In experiments on unstrained InSb (F-43m), the highest zone-centre phonon is 179.5 cm⁻¹ (300 K, THz-TDS and far-FTIR reflectivity). PBEsol predicts that rocksalt InSb (Fm-3m) (+1% strain along [111], no Poisson relaxation) (remark: without LO-TO splitting) has a highest zone-center phonon of 109 cm⁻¹. PBE gives rhombohedral Bi a Drude plasma energy (mean over directions) of 2.198 eV, a Drude plasma energy (in the basal plane) of 2.356 eV and a resistivity times mean free path, ρλ (in the basal plane) of 76.97 10⁻¹⁶ Ω m².